DFT results

Al₃NiPdPtZr₃ (P6̄2c, hexagonal) | HSE | calculated energy gap: 0.00 eV
Co2NiCu3Sn2 (Pm), -1% uniaxial strain along [001] | SOGGA11 | calculated energy gap: 0.00 eV
MoS₂Se₂Ta (R3m, rhombohedral) | rev-vdW-DF2+SOC | calculated energy gap: 0.00 eV
AsCuLiRb (P2₁/m, monoclinic) | DSH | calculated energy gap: 1.82 eV
HfTe (I4₁md, tetragonal) | AM05 | calculated energy gap: 0.00 eV
Hf₂S₂Se₄Ta (P3m1, trigonal), +1.6% uniaxial strain along [0001] | HSE | calculated energy gap: 0.00 eV
GePbSi (P3̄m1, trigonal), -2.4% biaxial strain in the (0001) plane | HSE | calculated energy gap: 0.00 eV
Mg₇Zn (P6̄m2, hexagonal), +0.5% uniaxial strain along [1-100] | HSE | calculated energy gap: 0.00 eV
Mn₂SeTe (P3m1, trigonal) | optB88-vdW (remark: not the ground state) | calculated energy gap: 0.00 eV [lab value: Mn2SeTe (alloy, P63mc): band gap = 2.7 eV (film, UV-visible optical transmission)]
CaGa₂La₂Ni₄ (C2/m, monoclinic), +1.5% shear strain between [001] and [010] | TASK | calculated energy gap: 0.00 eV
Mo₃V (Fm3̄m, cubic), at 7.5 GPa | optB86b-vdW | calculated energy gap: 0.00 eV
C9H5F3MoO3 (P1), at 2 GPa | r²SCAN+D3(BJ)-ATM | calculated energy gap: 3.32 eV